DFT results

C₂₂H₃₂S₄ [P1̄, No. 2] by HSE06+D3(BJ) → calculated min. direct gap 2.790 eV, directional harmonic mean hole mass ⟨1/mh*⟩⁻¹ 2.052 m_e
Bi2WO6 [Aea2], +2% biaxial strain in the (100) plane, other dimensions held by rev-vdW-DF2 → calculated min. direct gap 2.583 eV
C₄Ga₄LiNa₃ [P6̄m2, No. 187] by r²SCAN → calculated min. direct gap 0.544 eV
2H-tungsten(IV) sulfide [P6₃/mmc, No. 194], shear strain of +1.2% between the [11̄00] and [0001] directions by LDA → calculated min. direct gap 1.836 eV; vs measured: unstrained WS2 (P63/mmc): smallest direct gap 1.97 eV (spectroscopic ellipsometry)
wurtzite cadmium monosulfide [P6₃mc, No. 186], input structure: wurtzite (B4) by PBEsol → calculated min. direct gap 1.086 eV; vs measured: band gap 2.42 eV
Ag₂HfSe₃ [C2/m, No. 12] by HSE06 → calculated min. direct gap 1.644 eV
RbCuF6 [R-3] by evGW0@r²SCAN → calculated min. direct gap 4.990 eV
GaO₆Y₃ [R3, No. 146] by HSE06 → calculated min. direct gap 6.001 eV; vs measured: GaO6Y3 (Cmc21): band gap 5.49 eV (powder, UV-visible absorption)